HSE06 hybrid DFT predicts that TaNa3Se3Te (space group #36) has a V/N of 28.0 Å3/atom.
DFT-LDA predicts that C12H12Cl12 (space group #2) has a V/N of 12.7 Å3/atom.
Measurements on GaNi2Ti (Fm-3m) find a volume of 12.71 Å³/atom (diffraction). DFT (PBEsol) predicts that Heusler GaNi2Ti (space group #225) has a V/N of 12.3 Å3/atom.
When ZnY (Pm-3m) is measured, the volume is 22.56 Å³/atom (diffraction). rev-vdW-DF2 gives B2 ZnY (space group Pm-3m) a V/N of 22.3 Å3/atom.
r2SCAN+D3(BJ) gives IrSnSr2O6 (space group #12) a V/N of 12.7 Å3/atom.
DFT (PBEsol) predicts that TiNb2Pb (space group P42/mmc) has a V/N of 18.5 Å3/atom.
PET-OMat-S (machine-learned potential) predicts that CrV2WN4 (space group P-6m2) (+1.5% uniaxial strain along [0001]) has a V/N of 9.0 Å3/atom.
MACE-MPA-0 (machine-learned potential) predicts that RbKS5 (space group Cm) has a V/N of 33.4 Å3/atom.
r2SCAN meta-GGA gives HgBeSi2As4 (space group #82) a V/N of 21.4 Å3/atom.
r2SCAN+D3(BJ) predicts that GaInTeS (space group #8) (Cm-ordered, unlike-pair fraction 50%) has a V/N of 28.5 Å3/atom.
SCAN+rVV10 predicts that YTiPt2 (space group P4/mmm) has a V/N of 17.9 Å3/atom.
HSE06 hybrid DFT predicts that Ag7Tl (space group Fm-3m) has a V/N of 18.5 Å3/atom.
PET-OMat-S (machine-learned potential) gives PbSi4C5 (space group #8) a V/N of 11.8 Å3/atom.
r2SCAN meta-GGA gives Mg2Hg2STe3 (space group #47) a V/N of 25.7 Å3/atom.
DFT (PBEsol) gives CoFeMn3Ge3 (space group #182) a V/N of 12.6 Å3/atom.
r2SCAN+D3(BJ) gives ordered Ta0.8Nb0.2Se2 (space group #8) a V/N of 22.1 Å3/atom.